DFT results

GGA-PBEsol predicts that phosphorus incorporated on the oxygen sublattice (P_O) (site 1 of 4) in orthorhombic PbB4O7 (space group Pmn21, No. 31) (1 in every 28 substituted) (remark: doubtful) has a calculated widest DOS gap near the Fermi level EF of 1.415 eV.

HSE gives the (100) surface of Fe2Ir (space group C2/m) (16.7 Å film) a D(E) averaged from about 0.2 eV below to about 0.2 eV above EF of 0.360 states/eV per atom, a spin polarization ratio near the Fermi energy of -26.45 % and a largest local spin magnetic moment μ_spin of 3.347 μ_B.

DFT-LDA predicts that Cd3Zn2Se2Te3 (space group Imm2) has a calculated smallest direct gap of 0.339 eV.

OFR2 predicts that a neutral nitrogen vacancy (V_N) (next to 3 Sc and 3 Y) in trigonal Y3Sc2InN6 (space group P-3m1, No. 164) (48-atom host supercell, chemical potentials taken from the elemental phases) (remark: doubtful: it includes the strain energy of another functional's geometry) has an energy of formation of 3.74 eV.

HSE predicts that the cubic PdSnS(001) surface (space group P213, No. 198) (slab thickness = 9.2 Å) has an electron affinity χ of 4.52 eV.

AM05 predicts that a neutral helium interstitial (He_i) in rhombohedral IrPt3Sb8 (space group R-3, No. 148) (simulation box of 24 atoms) has a D(E) averaged from about 0.4 eV below to about 0.4 eV above EF of 0.370 states/eV per atom.

r²SCAN predicts that Ta substituting for V in NbVFe2 (space group P4/mmm) (1 in 8) (remark: doubtful) has a D(E) averaged from about 0.4 eV below to about 0.4 eV above EF of 0.818 states/eV per atom, a spin polarization ratio near the Fermi energy of 20.68 %, a total magnetization of the cell of 18.8 μ_B and a largest local spin magnetic moment μ_spin of 2.305 μ_B.

r²SCAN gives the orthorhombic YCoAl2(001) surface (space group Cmcm, No. 63) (slab thickness = 14.0 Å) a D(E) averaged from about 0.2 eV below to about 0.2 eV above EF of 0.645 states/eV per atom.

HSE predicts that the tetragonal Pb2SeTe(100) surface (space group I41/amd, No. 141) (slab thickness = 9.4 Å) has a mean distance to the closest neighbouring atom of 3.056 Å, a z_max − z_min of the slab's atomic positions of 6.428 Å and a shortest interatomic contact of 2.969 Å.

r²SCAN predicts that Mo2Pd10Cu3Ag (space group Amm2) has a mean Cu–neighbor distance (12 nearest neighbors) of 2.724 Å.

r²SCAN gives gallium incorporated on the aluminum sublattice (Ga_Al) (site 1 of 2) in trigonal Cu3Al (space group P3m1, No. 156) (doped with 25% gallium) an average of the 12 shortest interatomic distances from the doping site of 2.622 Å and a ΔV_atom/V_atom of 0.208 %.

r²SCAN gives chromium incorporated on the tin sublattice (Cr_Sn) in rock-salt SnTe (1 in every 16 substituted) a total magnetization of the cell of 4 μ_B and a largest local spin magnetic moment μ_spin of 4.083 μ_B.

PBEsol+DMFT predicts that a neutral cobalt vacancy (V_Co) in tetragonal BaFeCoP2 (space group I-4m2, No. 119) (simulation box of 25 atoms) has a long-time d-shell moment in the paramagnet (maximum over sites) of 0.202 μ_B and a maximum instantaneous local moment of a d shell of 1.714 μ_B.

DFT-LDA predicts that the (11-20) surface of Ti2RhNiSb2 (space group R3m) (10.5 Å film) (remark: doubtful) has an electron work function of 4.24 eV.

r²SCAN predicts that the tetragonal Li2EuGeS4(100) surface (space group I-42m, No. 121) (slab thickness = 16.2 Å) has a calculated energy band gap of 0.39 eV. In experiments on bulk Li2EuGeS4 (I-42m), the band gap is 2.54 eV.

GGA-PBEsol gives cesium incorporated on the barium sublattice (Cs_Ba) in cubic BaFeO3 (1 in every 8 substituted) (remark: doubtful) a D(E) averaged from about 0.4 eV below to about 0.4 eV above EF of 0.278 states/eV per atom and a spin polarization ratio near the Fermi energy of -10.14 %.

r²SCAN predicts that the monoclinic NbCrTe5(010) surface (space group P21/m, No. 11) (slab thickness = 5.7 Å) has a surface energy per unit area of 0.52 J m⁻².

HSE12 gives Ga substituting for Sn in Au4In2SnSb (space group I4/mmm) (1 in 4) (remark: doubtful) a D(E) averaged from about 0.4 eV below to about 0.4 eV above EF of 0.308 states/eV per atom.

r²SCAN gives the half-Heusler TaCoSn(110) surface (slab thickness = 6.2 Å) a mean distance to the closest neighbouring atom of 2.502 Å, a z_max − z_min of the slab's atomic positions of 4.551 Å and a shortest interatomic contact of 2.433 Å.

rVV10 gives vanadium incorporated on the mercury sublattice in alpha-HgS (1 in every 12 substituted) a calculated widest DOS gap near the Fermi level EF of 0.604 eV and a calculated E_gap (HOMO-LUMO) of 0.000 eV. Experimentally, undoped HgS (hexagonal, P3121) has a band gap of 2.0 eV (300 K).

HSE predicts that rhombohedral BaIr2PdGa4 (space group R-3m, No. 166) has a calculated energy band gap of 0.00 eV.

r²SCAN gives the tetragonal TiNbSb(001) surface (space group P4/nmm, No. 129) (slab thickness = 17.6 Å) a mean distance to the closest neighbouring atom of 2.807 Å, a z_max − z_min of the slab's atomic positions of 15.78 Å and a shortest interatomic contact of 2.688 Å.

GGA-PBEsol gives the hexagonal Sc2HfB6(10-10) surface (space group P6/mmm, No. 191) (slab thickness = 14.1 Å) a surface energy per unit area of 3.35 J m⁻².

MACE-MPA-0 (machine-learned potential) predicts that tetragonal ScMn2Ga4 (space group I4/mmm, No. 139) has a lowest zone-centre optic mode frequency (negative when imaginary) of 88.07 cm^-1.